DFT results

With MS2, we obtain for B20 manganese silicide a density of states within about 0.2 eV of the Fermi energy of 0.326 states/eV per atom, a spin polarisation near the Fermi level of -98.53 % and a max. atomic spin moment m_s of 1.064 μ_B. Experimentally, MnSi (P213) has an ordered moment of 0.4 μB (cubic B20, for Mn, 0 K). Calculations on CdI2-type magnesium dibromide (+0.5% biaxial strain in the (0001) plane) with GW (G0W0@PBE) yield a calculated lowest direct band-gap energy E_dir of 6.366 eV. When unstrained MgBr2 (P-3m1) is measured, the band gap is 8.2 eV. With PBEsol, we obtain for GaGeSbSe4 (I-4m2) (at 6 GPa) a density of states within about 0.2 eV of the Fermi energy of 0.279 states/eV per atom. With PBE, we obtain for a two-dimensional crystal of NbHfSe4 a density of states within about 0.2 eV of the Fermi energy of 0.413 states/eV per atom. Calculations on α-cobalt metal (-0.8% biaxial strain in the (0001) plane) with MEAM (force field) (remark: without LO-TO splitting) yield a highest optical phonon frequency at Γ of 269 cm^-1. With PBEsol, we obtain for a sheet of PtPI (+1% biaxial strain in its plane) an average distance from each atom to its closest neighbor of 2.541 Å, a thickness t measured between outermost atomic centres of 2.995 Å, a shortest center-to-vertex distance in the I coordination polyhedron of 2.793 Å and a distance from I to its farthest first-shell neighbor of 2.793 Å. With LDA, we obtain for Sn2VMoSe8 (P2/m) (at 6 GPa) a density of states within about 0.4 eV of the Fermi energy of 0.545 states/eV per atom. Calculations on Al3GaN4 (P3m1) (-1.5% biaxial strain in the (0001) plane, other dimensions held) with GW (G0W0@PBEsol) yield a calculated bandgap of 5.0 eV. When Al0.75Ga0.25N (alloy, wurtzite, P63mc) is measured, the band gap is 5.25 eV (film, 300 K, deep-UV photoluminescence).